Simulation summary

r2SCAN+SOC run on SrCaLa4In2N2 in I4/mmm, +1.2% uniaxial strain along [110] finished: cell volume per atom = 27.1 A^3/atom
r2SCAN+SOC run on WP2 in Cmc21, -1% biaxial strain in the (001) plane finished: cell volume per atom = 14.6 A^3/atom; vs experimental value: unstrained WP2 (Cmc21): volume = 14.64 Å³/atom (diffraction)